- MoO$_6$Sr$_3$ (space group C2/m), ε_[010] = -0.75%, uniaxial: GW (G₀W₀@r2SCAN) computed direct gap E$_g$,dir 4.158 eV
- S$_2$Sc$_6$Se$_2$Te$_5$ (space group C2/m), under an applied pressure of 1 GPa: MS-PBEl computed direct gap E$_g$,dir 0.864 eV
- silicon monotelluride (space group Cmc2$_1$), ε_[001] = +1.5%, uniaxial: TASK computed direct gap E$_g$,dir 1.337 eV
- AlSbSSe3 (space group P1): GGA-PBEsol computed direct gap E$_g$,dir 1.202 eV
- AuLaO$_2$ (space group Pnnm), +0.5% (010) biaxial strain: optB88-vdW computed direct gap E$_g$,dir 2.456 eV
- O$_8$SbSiSrV (space group P3): HSE06 computed direct gap E$_g$,dir 4.619 eV
- BiO$_3$Sr (space group P2$_1$/c), under +2.25% shear between [100] and [010]: r²SCAN computed direct gap E$_g$,dir 1.383 eV
- MgPb$_5$Se$_2$Te$_4$ (space group P3m1): HSEsol computed direct gap E$_g$,dir 1.245 eV
- Te2Se (space group R3m), +2.4% biaxial strain in the (0001) plane, other dimensions held: r2SCAN+D3(BJ) computed direct gap E$_g$,dir 0.763 eV
- open-framework elemental silicon (Si24): r2SCANh computed direct gap E$_g$,dir 1.219 eV [experiment: smallest direct gap 1.39 eV (powder, optical absorption edge)]
- Zn3Se2Te (space group I-4m2): r²SCAN computed direct gap E$_g$,dir 1.569 eV
- AgAl$_2$LiSe$_8$Sn$_2$ (space group Imm2), ε_[001] = +1%, uniaxial: r²SCAN computed direct gap E$_g$,dir 0.453 eV
- AgCd2GaS4 (space group Pm): HSE06 computed direct gap E$_g$,dir 0.436 eV, directional harmonic mean hole mass ⟨1/m$_h$*⟩⁻¹ 0.470 m_0 [experiment: AgCd2GaS4 (Pmn21): band gap 2.28 eV (single crystal, 297 K, optical absorption edge)]
- zinc(II) selenide (space group P$\bar{3}$m1): HSE06 computed direct gap E$_g$,dir 2.556 eV [experiment: ZnSe (F-43m): band gap 2.58 eV (298 K, direct)]
- CdMg$_2$SeTe$_3$Zn (space group Pm): r2SCANh computed direct gap E$_g$,dir 2.507 eV
- PbMgSeTe (space group Pmn21): LC-ωPBE computed direct gap E$_g$,dir 6.262 eV
- Al$_5$C$_3$N (space group P6$_3$mc): r²SCAN computed direct gap E$_g$,dir 1.907 eV
- wurtzite-stannite CZGSe, lattice fixed to that of Cu$_2$ZnSiSe$_4$: BEEF-vdW (remark: doubtful: the gap is so narrow that the bands may be crossed or inverted) computed direct gap E$_g$,dir 0.078 eV [experiment: unstrained Cu2ZnGeSe4 (I-4): band gap 1.38 eV (powder, diffuse reflectance)]
- Zr5SSe9 (space group P3m1): HLE17 computed direct gap E$_g$,dir 1.095 eV
- Zn2LuSbO6 (space group C2/m): GGA-PBEsol computed direct gap E$_g$,dir 1.660 eV
- Al$_7$As$_3$Bi$_4$ (space group R3m): HSE06 computed direct gap E$_g$,dir 0.247 eV
- BaCa$_2$FInO$_4$ (space group I4/mcm), lattice fixed to that of BaCa$_2$GaO$_4$F: HSE06 computed direct gap E$_g$,dir 5.067 eV
- ferroelectric LN (space group R3c), under +4.5% shear between [0001] and [11$\bar{2}$0]: LDA computed direct gap E$_g$,dir 3.478 eV [experiment: unstrained LiNbO3 (R3c): smallest direct gap 4.3 eV (single crystal, 298 K, direct transition)]
- Al$_4$BaSe$_4$SrTe$_4$ (space group C222): HSE06 computed direct gap E$_g$,dir 3.393 eV, median optical transition energy 6.127 eV